{"compound": "SrPt4As6", "space_group": "C2/c", "system": "S substituting for As (site 1 of 3), 1 in 24", "method": "HSE06", "calculated max. energy gap near EF [eV]": 0.369, "calculated gap between the highest occupied and lowest unoccupied levels [eV]": 0.000}
{"compound": "Nb6Cr7", "space_group": "R-3m, no. 166", "system": "(10-11) slab, film 12.5 angstroms in thickness", "method": "PBEsol", "electron work function [eV]": 3.99}
{"compound": "Sc5Bi4Te", "space_group": "I4/mmm, no. 139", "method": "PET-OMat-S (machine-learned potential)", "mean atomic volume [Å³/atom]": 27.2}
{"compound": "Sr2SnO4", "space_group": "P42/ncm", "system": "Cu substituting for Sn, 1 in 4", "method": "r2SCAN", "net μ_spin per cell [Bohr magnetons]": 1, "highest spin magnetic moment among all atomic sites [Bohr magnetons]": 0.518}
{"compound": "Cu2AgNi3O6", "space_group": "C2/m, no. 12", "method": "HSE06", "total magnetic moment per atom [μB per atom]": 0.25}
{"compound": "CaRuCuSi2", "space_group": "I-4m2", "system": "(100) surface, 9.9 Å film", "method": "HSE03", "remark": "doubtful: it includes the strain energy of another functional's geometry", "surface formation energy [J m-2]": 1.46}
{"compound": "SrPd2In", "space_group": "R-3m, no. 166", "system": "(11-20) slab, film 11.5 angstroms in thickness", "method": "r2SCAN", "mean nearest-neighbor separation [Å]": 2.787, "film thickness (nucleus to nucleus) [Å]": 9.248, "shortest interatomic distance d_min [Å]": 2.657}
{"compound": "FeCoSi", "space_group": "P-62m", "system": "(10-10) surface, 20.3 Å film", "method": "HSE06", "remark": "doubtful: it includes the strain energy of another functional's geometry", "surface formation energy [J m-2]": 2.31}
{"compound": "Ca4Y3ScTe8", "space_group": "R-3m", "system": "Ta substituting for Y, 1 in 6", "method": "HSE06", "density of electronic states g(E) within roughly 0.4 eV on either side of the Fermi level [states/eV per atom]": 0.266}
{"compound": "ZrSn2S2Se4", "space_group": "Cm, no. 8", "system": "nanosheet, number of layers: 1", "method": "HSE06+D3", "mean nearest-neighbor separation [Å]": 2.614, "thickness t measured between outermost atomic centres [Å]": 3.280, "lattice parameter along the a axis [Å]": 3.743, "cell length b [Å]": 19.64}
{"compound": "MoNi4", "space_group": "I4/m, no. 87", "system": "(101) slab, film 6.0 angstroms in thickness", "method": "HISS+SOC", "calculated band gap Eg [eV]": 0.00, "observed": "bulk MoNi4 (I4/m): band gap = 0 eV (metallic, no gap)"}
{"compound": "Ag7Cu", "space_group": "P4/mmm, no. 123", "system": "neutral interstitial B, Cu-rich environment, 32 atoms per supercell", "method": "r2SCAN+SOC", "remark": "doubtful: it includes the strain energy of another functional's geometry", "defect formation enthalpy ΔHf [eV]": 1.52}
{"compound": "CdHgMg4S4Se2", "space_group": "Pm, no. 6", "method": "GLLB-SC", "calculated band gap Eg [eV]": 2.26}
{"compound": "ordered Cs0.5Rb0.5Mg0.5Cd0.5Sb", "space_group": "Pmm2, no. 25", "method": "HSE06", "lattice parameter along the a axis [Å]": 4.902, "cell length b [Å]": 4.905, "cell parameter along the c axis [Å]": 8.948, "calculated density [g cm⁻³]": 4.621, "mean nearest-neighbor separation [Å]": 3.222, "mean interatomic distance between rubidium and its 8 nearest neighbouring atoms [Å]": 3.793}
{"compound": "Ti3Ga2N", "space_group": "P4_132, no. 213", "system": "(001) slab, film 5.1 angstroms in thickness", "method": "r2SCAN+rVV10", "density of electronic states g(E) within roughly 0.2 eV on either side of the Fermi level [states/eV per atom]": 0.776}
{"compound": "VSi2", "space_group": "P3_212, no. 153", "system": "Pb substitutional on vanadium, 1/9 substitution", "method": "PBEsol", "energy of substitution [eV]": 6.87}
{"compound": "Ca2LaBiO6", "space_group": "R-3, no. 148", "system": "(11-20) slab, film 12.0 angstroms in thickness", "method": "r2SCAN", "surface formation energy [J m-2]": 0.96}
{"compound": "BaMg4Ge2Si", "space_group": "P4/mmm, no. 123", "system": "neutral Ge vacancy, 32-site supercell, all Δμ = 0 relative to the elemental phases", "method": "PBEsol", "defect formation enthalpy ΔHf [eV]": 1.81}
{"compound": "Rh2WO6", "space_group": "P42/mnm", "system": "(001) surface, 18.0 Å film", "method": "PBEsol", "density of electronic states g(E) within roughly 0.2 eV on either side of the Fermi level [states/eV per atom]": 0.435}
{"compound": "ordered Mg0.25Cd0.625Zn0.125S", "space_group": "Cm, no. 8", "method": "r2SCAN+D4", "calculated max. energy gap near EF [eV]": 2.217, "calculated gap between the highest occupied and lowest unoccupied levels [eV]": 2.217}
{"compound": "ZnInAsSe", "space_group": "R3m, no. 160", "system": "(11-20) slab, film 8.3 angstroms in thickness", "method": "HISS", "calculated direct band gap [eV]": 2.334}
{"compound": "Ti6ZnAs2", "space_group": "P-62m", "method": "HSE12s", "density of electronic states g(E) within roughly 0.2 eV on either side of the Fermi level [states/eV per atom]": 0.584}
{"compound": "Hf2Ta2C3N", "space_group": "Pmmm, no. 47", "system": "neutral C-on-N antisite defect, 32-site supercell", "method": "HSE06", "density of electronic states g(E) within roughly 0.4 eV on either side of the Fermi level [states/eV per atom]": 0.183}
{"compound": "CdZn2S2Se", "space_group": "P6_3mc, no. 186", "system": "(10-10) slab, film 3.4 angstroms in thickness", "method": "PBEsol", "surface formation energy [J m-2]": 0.31}
{"compound": "Ca2Pt2Pd2P3", "space_group": "I-4m2, no. 119", "system": "neutral Ca-on-Pt antisite defect, 36-site supercell", "method": "rev-vdW-DF2", "density of electronic states g(E) within roughly 0.4 eV on either side of the Fermi level [states/eV per atom]": 0.378}
{"compound": "GaS", "space_group": "R-3m", "system": "Zn substituting for S, 1 in 14", "method": "r2SCAN+rVV10", "lattice parameter along the a axis [Å]": 3.619, "cell parameter along the c axis [Å]": 22.55, "mean distance between the dopant and its 3 nearest neighbours [Å]": 2.493, "change in average atomic volume [%]": -1.330}
{"compound": "VMo4Si3", "space_group": "I4/mcm", "method": "LDA", "remark": "doubtful: it includes the strain energy of another functional's geometry", "E_f [eV/atom]": -0.52}
{"compound": "Cu6BiSbSe8", "space_group": "Amm2, no. 38", "method": "HSE06", "remark": "doubtful: it includes the strain energy of another functional's geometry", "E_f [eV/atom]": -0.17}
{"compound": "V3B4", "space_group": "Immm, no. 71", "method": "r2SCAN", "density of electronic states g(E) within roughly 0.2 eV on either side of the Fermi level [states/eV per atom]": 0.383}
{"compound": "SrRhZn", "system": "(100) slab, ≈9-Å-thick layer with the outermost Rh substituted by Co, indices in the ordered crystal's lattice basis", "method": "HSE06", "calculated band gap Eg [eV]": 0.00}
{"compound": "Ga2AlN3", "space_group": "Pm, no. 6", "system": "neutral Al-on-Ga antisite defect (site 3 of 4), 24-site supercell, all Δμ = 0 relative to the elemental phases", "method": "PET-MAD-S 1.6 (machine-learned potential)", "defect formation enthalpy ΔHf [eV]": -1.94}
{"compound": "H4MnAs3NS6", "space_group": "R3, no. 146", "method": "optPBE-vdW", "calculated max. energy gap near EF [eV]": 1.244, "calculated gap between the highest occupied and lowest unoccupied levels [eV]": 1.244, "observed": "band gap = 2.08 eV (optical absorption edge)"}